beta-Al2TiO5 (Cmcm) by r²SCAN+D3(BJ)-ATM => theoretical direct gap Eg,dir 3.716 eV
Rh2W (Cmcm) by PBEsol => softest optical mode frequency at q = 0 (negative if unstable) 139.4 cm⁻¹, electron-phonon coupling strength λ 0.439, average distance an electron travels between collisions at 300 K 4.814 nm
TiRuAl2 (Fm-3m), on the lattice of TiAgAl2 by PBEsol+DMFT => largest screened d-shell local moment in the paramagnetic phase 0.516 Bohr magnetons, largest equal-time local magnetic moment of any d shell 1.693 Bohr magnetons, effective mass enhancement 1.352
Nb5Si (Cmmm) by r²SCAN => cell volume per atom 17.2 Å^3/atom
AuPt (R-3m), constrained to the PtPd lattice by PET-OMAD-S (machine-learned potential) => softest optical mode frequency at q = 0 (negative if unstable) 94.99 cm⁻¹
AgZnScY (F-43m) by LDA => DOS within ~0.2 eV of EF 0.971 states/eV per atom, avg. Fermi velocity vF 3.202 10⁵ m/s
Zn3Be2S5 (R3m) by r²SCAN (remark: doubtful) => κl,avg (300 K) 19.63 W/m-K, c-axis lattice thermal conductivity at 300 K 13.90 W/m-K
Pb3SnHg4S4 (P3m1) by r²SCAN => orientationally averaged effective hole mass (harmonic average) 0.753 m₀, enthalpy of mixing ΔH_mix from the P3m1 end members HgSnS and HgPbS -5.435 meV per atom
CuCoTi (Cmcm) by r²SCAN => DOS within ~0.2 eV of EF 0.398 states/eV per atom, G_VRH 65.81 GPa, Hill-averaged Young's modulus 176.1 GPa, Poisson's ratio (Voigt–Reuss–Hill average) 0.338, longitudinal wave speed cL in a polycrystal 5.934 km/s, S-wave velocity of the polycrystalline material 2.937 km/s
Sb2ZrO5 (Cmc21) by r²SCAN+D3(BJ) => electron effective mass 0.70 m₀
Al2In2N3P (Cm), +1.5% strain applied along the [001] axis by r²SCAN+D3(BJ)-ATM => cell volume per atom 15.1 Å^3/atom
Al2RbCsS4 (C2) by mBJ => theoretical band-gap energy 5.18 eV
TiCu2Al (Fm-3m), +0.8% biaxial strain in the (001) plane by MS0 => cell volume per atom 13.3 Å^3/atom; vs lab value: unstrained TiCu2Al (Fm-3m): volume = 13.66 Å³/atom (diffraction)
CuKTe (P-6m2) by PBEsol => bulk modulus B0 33 GPa
gold (Au), -0.75% strain applied along the [111] axis by WC => DOS within ~0.2 eV of EF 0.278 states/eV per atom, avg. Fermi velocity vF 13.76 10⁵ m/s, polarization-averaged intraband plasma energy 9.028 eV, ab-plane unscreened plasma frequency 9.033 eV, free-carrier plasma energy in the c direction 9.020 eV, ρ × λ (directional average) 8.424 10⁻¹⁶ Ω m²; vs lab value: unstrained Au (Fm-3m): plasma energy = 9 eV (approximate, Drude plasma energy), plasma energy = 8.7 eV, plasma energy = 9.03 eV (Drude fit by eye to infrared optical constants)
TlY2RbS4 (P-6m2) by PBEsol+SOC => orientationally averaged effective hole mass (harmonic average) 0.837 m₀, G_VRH 27.45 GPa, Hill-averaged Young's modulus 69.31 GPa, elastic tensor component C11 86.35 GPa, elastic tensor component C12 30.23 GPa
MgZn2BaSi2O8 (P-3) by PBEsol => static εr 11.5
ZrTiO4Br4 (C2) by r²SCANh => theoretical band-gap energy 3.08 eV
Si3Ge7 (R3m) by GFN1-xTB (tight binding) => cell volume per atom 23.6 Å^3/atom
PbPt2Ti2Si (R3m) by PBEsol => orientationally averaged effective hole mass (harmonic average) 0.707 m₀, G_VRH 58.73 GPa, Hill-averaged Young's modulus 156.0 GPa, elastic tensor component C11 238.2 GPa, elastic tensor component C12 114.1 GPa
Bi2SnPbK2 (P3m1) by LDA => elastic tensor component C44 14.76 GPa, Poisson's ratio (Voigt–Reuss–Hill average) 0.257, longitudinal wave speed cL in a polycrystal 2.539 km/s, S-wave velocity of the polycrystalline material 1.453 km/s, Debye temperature ΘD from the average sound velocity 145.4 K
Pt3O8 (R-3) by SevenNet-l3i5 (machine-learned potential) => softest optical mode frequency at q = 0 (negative if unstable) 124.8 cm⁻¹
AgYLaNa (P4mm) by optPBE-vdW => ΔEf -0.05 eV atom⁻¹
Al3BSb4 (R3m) by TASK => DOS within ~0.2 eV of EF 0.019 states/eV per atom